TaNbN2 (Pmm2) by HSE06 → calculated band gap 0.89 eV
ZrIr7 (Fm-3m) by HSE06 → calculated band gap 0.00 eV
ScSb3Se4S2 (Pm) by r2SCAN+D3(BJ) → mean electron mass 0.33 m_e
Ba6Sr2MgCa3 (Imm2) by r2SCAN → lattice constant a 6.640 Å, lattice constant b 20.05 Å, lattice constant c 9.492 Å, density 3.005 g/cm³, mean distance to the nearest neighbour 3.955 Å, shortest distance from Mg to its first shell of neighbours 3.824 Å
Cs5AgCl4 (I4/mmm) by HSE06 → calculated band gap 1.89 eV
In3P2As (P-4m2) by GFN1-xTB (tight binding) → bulk modulus 63 GPa
hexagonal-diamond Ge (P63/mmc), +2% uniaxial strain along [1-100], other dimensions held by LDA → calculated band gap 0.00 eV
wurtzite BAs (P63mc), +0.5% biaxial strain in the (10-10) plane by PET-OMat-S (machine-learned potential) → mean lattice thermal conductivity at 300 K 820.6 W/(m K), lattice thermal conductivity across the c axis at 300 K 885.4 W/(m K), lattice thermal conductivity along the c axis at 300 K 691.0 W/(m K), mean lattice thermal conductivity at 300 K with a single isotope of each element 921.8 W/(m K); vs experiment: BAs (zincblende, F-43m): thermal conductivity = 1000 W/(m K) (single crystal, grown by CVT with NH4I); unstrained BAs (F-43m): thermal conductivity = 1320 W/(m K) (295 K); unstrained BAs (zincblende, F-43m): thermal conductivity = 1260 W/(m K) (single crystal, 298 K, isotopically pure 10B, highest of many spots, time-domain thermoreflectance)
gamma-MoC (P-6m2), +1% biaxial strain in the (10-10) plane by sX-LDA → calculated band gap 0.00 eV; vs experiment: unstrained MoC (NaCl type, Fm-3m): band gap = 0 eV (a metal, no gap)
delafossite silver indium oxide (R-3m), ε_[11-20] = +1%, uniaxial by r2SCANh → calculated smallest direct gap 2.377 eV; vs experiment: unstrained AgInO2 (3-layer polytype, R-3m): smallest direct gap = 3.0 eV (powder, diffuse reflectance)
Mg2Bi2AsP (C2) by r2SCAN (remark: doubtful: the cell and its end members may not have kept one structure) → energy of mixing from Mg2AsP3 and Mg2Bi3As in the C2 structure 21.74 meV/atom
As2S2Te (R3m) by vdW-DF2 → calculated smallest direct gap 0.815 eV
RbCaCO3F (P-6m2) by r2SCAN (remark: doubtful) → hole mass (harmonic mean over directions) 1.611 m_e
Ni2Te (Cmcm), ε_biax = +0.5% in the (010) plane by r2SCAN+rVV10 (remark: without LO-TO splitting) → top optical phonon 276 cm-1
indium orthoarsenate (I-4), using the InPO4 cell parameters by HSE06 → mean distance to the nearest neighbour 1.743 Å, mean distance from the As site to its 4 nearest neighbours 1.685 Å
SrMg2Ti2O7 (Imm2), under an applied pressure of 8 GPa by PET-OMat-S+D3(BJ) (machine-learned potential) → volume 10.6 Å³/atom
Sc3NiCu2 (Cmmm), ε_biax = +3% in the (001) plane by PBEsol → density of states within about 0.2 eV of the Fermi level 0.726 states/eV per atom, mean in-plane stress, positive in tension 4.232 GPa
Ga8As7Sb (P-4m2), on the lattice of In8As7Sb by HSE06 → calculated band gap 0.00 eV
MgCd2Sb2 (P-3m1) by r2SCAN → density 6.117 g/cm³, mean distance to the nearest neighbour 2.939 Å, lattice constant a 4.560 Å, lattice constant c 7.427 Å, mean distance from the Sb site to its 7 nearest neighbours 2.993 Å
Cd2MnS3 (P63mc) by PET-OMat-S (machine-learned potential) (remark: not the ground state; without LO-TO splitting) → top optical phonon 307 cm-1
calcium dioxide (Cmcm) by r2SCAN → density 2.837 g/cm³, mean distance to the nearest neighbour 1.799 Å, lattice constant a 4.463 Å, lattice constant b 8.268 Å, lattice constant c 4.572 Å, shortest distance from Ca to another atom 2.375 Å; vs experiment: CaO2 (I4/mmm): density = 3.23 g/cm³
AgIn2PS2 (I-4m2) by PBEsol on HSE06 bands + spin-orbit coupling → electron mobility at 300 K (mean over directions) 865.4 cm²/(V s), electron mobility at 300 K (in the basal plane) 871.0 cm²/(V s), electron mobility at 300 K (along c) 854.3 cm²/(V s), hole mobility at 300 K (mean over directions) 55.57 cm²/(V s), hole mobility at 300 K (in the basal plane) 57.26 cm²/(V s), hole mobility at 300 K (along c) 52.18 cm²/(V s)
SnGe2N4 (Imma), ε_biax = +0.5% in the (010) plane by r2SCAN → energy relative to the unstrained cell 0.880 meV/atom, mean in-plane stress, positive in tension 2.546 GPa
InGa3AlN5 (R3m), ε_biax = -1.6% in the (0001) plane by r2SCAN (remark: without LO-TO splitting) → top optical phonon 800 cm-1